Calculated properties

DFT (r2SCAN) gives Ca2MgN2 [C2/m, monoclinic] ((001) in-plane biaxial strain of -0.5%) a strain energy of 0.437 meV atom⁻¹ and an average in-plane stress (σ_xx + σ_yy)/2 (tensile > 0) of -0.810 GPa.

DFT (r2SCAN) predicts that Sn2Ge5Si [P3m1] has a lattice parameter a of 4.154 Å, a c-axis lattice parameter of 13.63 Å, a ρ of 5.128 g/cm³ and a nearest-neighbor distance averaged over all atoms of 2.491 Å.

DFT (r2SCAN) predicts that 2H-aluminum nitride (uniaxial ε_[0001] = +2%, ε_⊥ = 0) has a nearest-neighbor distance averaged over all atoms of 1.896 Å, a shortest N–neighbor distance in the first coordination shell of 1.896 Å and a d_max from N to its first coordination shell of 1.920 Å.

hybrid DFT (HSE06) gives MnTaGaC [P-3m1, trigonal] (remark: doubtful) a cell volume per atom of 13 Å³ per atom.

DFT (r2SCAN) gives hafnium germanate [I41/amd, tetragonal] a C33 of 470.7 GPa, a C44 of 98.78 GPa, a VRH Poisson's ratio of 0.310, an aggregate compressional wave velocity V_P of 6.869 km s⁻¹, a v_t (polycrystal) of 3.602 km s⁻¹ and a θ_D^el of 531.0 K.

PET-OMat-S (machine-learned potential) predicts that LiBaAs [P63/mmc] has a G_Hill of 26.44 GPa, a VRH-averaged elastic modulus E of 63.60 GPa, a C11 of 74.98 GPa, a C12 of 16.61 GPa, a C13 of 21.46 GPa and a C33 of 54.12 GPa.

optB86b-vdW predicts that BaIrSiO6 [P312, trigonal] (uniaxial strain ∥ [11-20]: -2%) has a magnetic moment of 0.2 Bohr magnetons per atom.

DFT (PBEsol) gives MgSrCu2 [P63/mmc] a mean density of states in a window of roughly ±0.2 eV centred on E_F of 0.462 states/eV per atom, a G_Hill of 17.97 GPa, a VRH-averaged elastic modulus E of 47.23 GPa, a C11 of 84.02 GPa, a C12 of 52.87 GPa and a C13 of 17.12 GPa.

DFT (r2SCAN) predicts that boron phosphide [R-3m, rhombohedral] has a lowest zone-centre optic mode frequency (negative when imaginary) of 212.3 1/cm, a mean phonon thermal conductivity κ_ph at a temperature of 300 K of 361.5 W/m-K, a 300 K lattice thermal conductivity (LTC) transverse to the c axis of 388.8 W/m-K, a lattice contribution to the c-axis thermal conductivity at 300 K of 307.0 W/m-K and an average κ_L at 300 K (isotopically pure) of 398.4 W/m-K. As measured, BP (F-43m) has a thermal conductivity of 540 W/(m K). As measured, BP (cubic, F-43m) has a thermal conductivity of 500 W/(m K) (298 K).

evGW@r2SCAN gives ordered Cs1.5Li1.5Sb [R-3m, rhombohedral] a calculated lowest direct bandgap of 2.832 eV.

DFT (PBEsol) predicts that Ca2Pb3Bi2O2 [P-4m2, tetragonal] has a formation energy per atom of -0.9 eV atom⁻¹.

DFT (r2SCAN) gives MgHg2SSe2 [Immm] (remark: doubtful) a nearest-neighbor distance averaged over all atoms of 2.732 Å and a length of lattice vector b of 5.464 Å.

MACE-MPA-0 (machine-learned potential) predicts that SrYGa [P4/nmm, tetragonal] has a bulk modulus K of 33 GPa.

PET-OMat-S (machine-learned potential) gives TaWSi2 [Amm2] (remark: without LO-TO splitting) a highest phonon wavenumber at q = 0 (without LO–TO splitting) of 457 1/cm.

DFT (PBEsol) predicts that TiNb5In2 [I4/mmm, tetragonal] (remark: without LO-TO splitting) has a highest phonon wavenumber at q = 0 (without LO–TO splitting) of 249 1/cm.

HISS gives ordered Hf0.5Zr0.25Ti0.25N [P4mm, tetragonal] a cell volume per atom of 11 Å³ per atom.

PET-MAD-S 1.6 (machine-learned potential) predicts that SiSSe [I212121, orthorhombic] has a formation energy per atom of -0.6 eV atom⁻¹.

MACE-MPA-0 (machine-learned potential) gives Rh3CuAl2 [P4/mmm, tetragonal] a cell volume per atom of 13 Å³ per atom.

WC gives indium monoselenide [Pnnm, orthorhombic] (remark: doubtful: it relaxed to a cell whose proportions differ from the given one's by over 8%) a formation energy per atom of -0.5 eV atom⁻¹. As measured, InSe (phase not stated) has a formation enthalpy of -118 kJ/mol (298.15 K).

DFT (PBEsol) predicts that NiAsTe [Pmn21, orthorhombic] (constrained to the NiAsSe lattice) (remark: without LO-TO splitting) has a highest phonon wavenumber at q = 0 (without LO–TO splitting) of 318 1/cm.

optB86b-vdW gives Ga2AlP2As [P-3m1, trigonal] a cell volume per atom of 18 Å³ per atom.

QSGW gives c-boron nitride a calculated lowest direct bandgap of 11.97 eV. Experimentally, BN (hexagonal (layered), P63/mmc) has a smallest direct gap of 6.42 eV (film, 300 K, photocurrent excitation spectroscopy).

rigid-ion Morse (force field) gives Ruddlesden-Popper barium orthostannate [I4/mmm, tetragonal] ((001) in-plane biaxial strain of +0.8%) a strain energy of 1.360 meV atom⁻¹ and an average in-plane stress (σ_xx + σ_yy)/2 (tensile > 0) of 1.635 GPa.

r2SCAN+SOC predicts that Ta2Co [I4/mcm, tetragonal] ((110) in-plane biaxial strain of +2%) has a strain energy of 11.28 meV atom⁻¹ and an average in-plane stress (σ_xx + σ_yy)/2 (tensile > 0) of 5.537 GPa.